{"compound": "zinc-blende HgSe", "method": "r²SCAN", "remark": "without LO-TO splitting", "top optical phonon [cm-1]": 115, "expt.": "highest zone-centre phonon = 132 cm⁻¹ (far-infrared reflectivity)"}
{"compound": "NiSi3P4", "space_group": "I-42m", "system": "at 2 GPa", "method": "MACE-MPA-0 (machine-learned potential)", "remark": "without LO-TO splitting", "top optical phonon [cm-1]": 412}
{"compound": "SnPb3C2Ge2", "space_group": "P3m1, trigonal", "method": "PET-OMAD-S (machine-learned potential)", "remark": "without LO-TO splitting", "top optical phonon [cm-1]": 551}
{"compound": "YNbO4", "space_group": "P2/c, monoclinic", "method": "PBEsol", "remark": "without LO-TO splitting", "top optical phonon [cm-1]": 795, "expt.": "YNbO4 (M fergusonite (monoclinic), C2/c): highest zone-centre phonon = 815 cm⁻¹ (powder, Raman-active modes only, Raman spectroscopy)"}
{"compound": "Sn2ZrNbO6", "space_group": "R3m, rhombohedral", "method": "MACE-MPA-0 (machine-learned potential)", "remark": "without LO-TO splitting", "top optical phonon [cm-1]": 628}
{"compound": "La2O2Se", "space_group": "P-3m1, trigonal", "system": "-3% (0001) biaxial strain, out-of-plane dimension fixed", "method": "PET-OMat-S (machine-learned potential)", "remark": "without LO-TO splitting", "top optical phonon [cm-1]": 385}
{"compound": "CaLaAlO4", "space_group": "I4mm, tetragonal", "method": "r²SCAN", "remark": "without LO-TO splitting", "top optical phonon [cm-1]": 729}
{"compound": "In2AlGaO6", "space_group": "Cm, monoclinic", "method": "MACE-MPA-0 (machine-learned potential)", "remark": "without LO-TO splitting", "top optical phonon [cm-1]": 723}
{"compound": "BaAlSiH", "space_group": "P3m1", "system": "-2.4% biaxial strain in the (0001) plane, other dimensions held", "method": "PBE", "remark": "without LO-TO splitting", "top optical phonon [cm-1]": 1277}
{"compound": "YPbPI2", "space_group": "P-6m2, hexagonal", "system": "under 2 GPa", "method": "PET-OMAD-S+D3(BJ) (machine-learned potential)", "remark": "without LO-TO splitting", "top optical phonon [cm-1]": 397}
{"compound": "Mg2SiO4", "space_group": "Fd-3m, cubic", "system": "strained +3.6% in shear between [001] and [110]", "method": "PBE", "remark": "without LO-TO splitting", "top optical phonon [cm-1]": 796, "expt.": "unstrained Mg2SiO4 (spinel, Fd-3m): highest zone-centre phonon = 837 cm⁻¹ (powder, micro-Raman)"}
{"compound": "CdHF", "space_group": "F-43m, cubic", "method": "PBE", "remark": "doubtful; without LO-TO splitting", "top optical phonon [cm-1]": 484}